Computed values

When Al$_{4}$P$_{3}$N [Amm2] is calculated with LDA, the calculated E$_{g}$ is 0.0 eV.
When PbHfO$_{3}$ [P4mm] is calculated with HSE06@PBE, the calculated E$_{g}$ is 3.2 eV. Experimentally, PbHfO3 (perovskite, Pbam) has a band gap of 3.4 eV (optical measurement).
When ordered Cd$_{0.5}$Hg$_{0.5}$Te [P2] (1 + 1 superlattice) is calculated with HSE06@PBE, the calculated E$_{g}$ is 0.5 eV.
When rhombohedral LiNbO$_{3}$ [R3c] is calculated with GW (G0W0@PBE), the calculated E$_{g}$ is 5.0 eV. In experiments on LiNbO3 (R3c), the band gap is 4.0 eV (trigonal).
When chalcopyrite AgAlS$_{2}$ [I$\bar{4}$2d] is calculated with PBEsol+D3, the calculated E$_{g}$ is 1.8 eV. In experiments on AgAlS2 (I-42d), the band gap is 3.13 eV (chalcopyrite).
We ran PBE0@PBE on Al$_{3}$Ga$_{3}$P$_{4}$As$_{2}$ [Cm] (2 + 2 superlattice) and found that its calculated E$_{g}$ is 2.7 eV.
We ran HSE06 on an atomically thin sheet of Sb$_{2}$SeTe$_{2}$ (two layers, turned 180°, Se over Te) and found that its calculated E$_{g}$ is 0.6 eV.
When an atomically thin sheet of CdCl$_{2}$ (two layers, parallel, Cl over Cd) is calculated with HSE06@PBE, the calculated E$_{g}$ is 5.1 eV.